{"compound": "Rb2MnSe2", "space_group": "Ibam", "method": "HSE06", "site magnetic moment (max.) [μB]": 4.36, "net magnetization [T]": 0.00, "energy of the lowest non-ferromagnetic order relative to the ferromagnetic state [meV per magnetic atom]": -94}
{"compound": "CoFeO2(OH)2", "space_group": "Pm, No. 6", "method": "r2SCAN+U", "modulus of elasticity in shear [GPa]": 106, "E [GPa]": 260}
{"compound": "Ca(OH)Br", "space_group": "P3m1, No. 156", "method": "rev-vdW-DF2", "formation energy per atom [eV per atom]": -2.1}
{"compound": "FeRh4Al3", "space_group": "I4/mmm, No. 139", "method": "r2SCAN", "formation energy per atom [eV per atom]": -0.9}
{"compound": "Tl2Co3Se4", "space_group": "Ibam, No. 72", "method": "r2SCAN", "site magnetic moment (max.) [μB]": 2.18, "net magnetization [T]": 0.00, "energy of the lowest non-ferromagnetic order relative to the ferromagnetic state [meV per magnetic atom]": -164}
{"compound": "PbFe2Se4", "space_group": "I422, No. 97", "method": "r2SCAN+rVV10", "average volume per atom [Å³/atom]": 25}
{"compound": "Sc2B3C7", "space_group": "Pm", "method": "PBE", "average volume per atom [Å³/atom]": 9}
{"compound": "InGaS3", "space_group": "Cmc21", "method": "r2SCAN+rVV10", "net spin moment [μ_B/atom]": 0.0}
{"compound": "Mg2Ir5B2As", "space_group": "P4/mbm, No. 127", "method": "r2SCAN", "mass density [g/cm3]": 14.05, "energy of cohesion [eV per atom]": 5.89, "total density of states (TDOS) at E_F [per eV per atom]": 0.27}
{"compound": "potarite (PdHg)", "space_group": "P4/mmm", "method": "r2SCAN", "mass density [g/cm3]": 14.54, "ΔE vs. competing phases [meV atom⁻¹]": 8, "energy of cohesion [eV per atom]": 2.50, "total density of states (TDOS) at E_F [per eV per atom]": 0.29, "experiment": "density = 14.88 g/cm³ (potarite, measured on natural mineral)"}
{"compound": "NiFeO(AsO4)", "space_group": "C2/m", "method": "r2SCAN+U", "net spin moment [μ_B/atom]": 0.0}
{"compound": "A15 Nb3Os", "method": "r2SCAN", "modulus of elasticity in shear [GPa]": 94, "E [GPa]": 248}
{"compound": "KMn4O8", "space_group": "C2/m, No. 12", "method": "r2SCAN+U+rVV10", "mass density [g/cm3]": 3.47, "ΔE vs. competing phases [meV atom⁻¹]": 60}
{"compound": "VCl3", "space_group": "P-1", "method": "r2SCAN+U", "mass density [g/cm3]": 2.64, "experiment": "VCl3 (R-3): density = 2.82 g/cm³ (293 K, pyknometry)"}
{"compound": "Sr4MnO5", "space_group": "C2/m, No. 12", "method": "r2SCAN+U", "average volume per atom [Å³/atom]": 17}
{"compound": "Cs2NaMn3Sn3", "space_group": "P6/mmm, No. 191", "method": "r2SCAN", "mass density [g/cm3]": 3.77, "ΔE vs. competing phases [meV atom⁻¹]": 666, "energy of cohesion [eV per atom]": 2.03, "total density of states (TDOS) at E_F [per eV per atom]": 0.41}
{"compound": "PrThAsTe", "space_group": "R3m, No. 160", "method": "r2SCAN+rVV10", "remark": "4f moments left out", "net spin moment [μ_B/atom]": 0.0}
{"compound": "Na2BaVS4", "space_group": "P-42_1c, No. 114", "method": "r2SCAN", "mass density [g/cm3]": 3.18, "ΔE vs. competing phases [meV atom⁻¹]": 30, "energy of cohesion [eV per atom]": 4.12}
{"compound": "Au3In5Sb", "space_group": "Imm2, No. 44", "method": "r2SCAN", "net spin moment [μ_B/atom]": 0.0}
{"compound": "LaRh2Ga3", "space_group": "P6/mmm, No. 191", "method": "PBE", "average volume per atom [Å³/atom]": 18}
{"compound": "KClO4", "space_group": "P21/m", "method": "PBE", "average volume per atom [Å³/atom]": 17, "experiment": "KClO4 (Pnma): volume = 14.80 Å³/atom (120 K, diffraction)"}
{"compound": "Yb2SbF7", "space_group": "Cmcm, No. 63", "method": "PBE", "net spin moment [μ_B/atom]": 0.0}
{"compound": "Fe3Be2Ge", "space_group": "P6/mmm", "method": "r2SCAN", "average volume per atom [Å³/atom]": 13}
{"compound": "Cs2S", "space_group": "Pbca, No. 61", "method": "r2SCAN", "average volume per atom [Å³/atom]": 42, "experiment": "Cs2S (Pnma): volume = 39.93 Å³/atom (diffraction)"}
{"compound": "BaHAt", "space_group": "R-3m, No. 166", "method": "r2SCAN+rVV10", "theoretical minimum direct band gap [eV]": 2.76}
{"compound": "KHSO4", "space_group": "P1", "method": "r2SCAN+rVV10", "formation energy per atom [eV per atom]": -1.7, "experiment": "KHSO4 (Pbca): formation enthalpy = -1160.6 kJ/mol (298.15 K)"}
{"compound": "Na2MnOF4", "space_group": "Immm, No. 71", "method": "r2SCAN+U", "net spin moment [μ_B/atom]": 0.0}
{"compound": "half-Heusler TmNiSb", "method": "HSE06", "remark": "4f levels left out", "theoretical minimum direct band gap [eV]": 1.52}
{"compound": "Cs2SiSe4", "space_group": "C2/m, No. 12", "method": "r2SCAN+rVV10", "net spin moment [μ_B/atom]": 0.0}
{"compound": "Ce2CoNi3", "space_group": "R-3m, No. 166", "method": "PBE", "mass density [g/cm3]": 9.31, "ΔE vs. competing phases [meV atom⁻¹]": 2, "energy of cohesion [eV per atom]": 5.01, "total density of states (TDOS) at E_F [per eV per atom]": 1.64}
{"compound": "PtIrF8", "space_group": "C2", "method": "r2SCAN", "site magnetic moment (max.) [μB]": 0.43, "net magnetization [T]": 0.09, "energy of the lowest non-ferromagnetic order relative to the ferromagnetic state [meV per magnetic atom]": 0.0}
{"compound": "Na4TiS4", "space_group": "I-42m, No. 121", "method": "r2SCAN+rVV10", "average volume per atom [Å³/atom]": 27}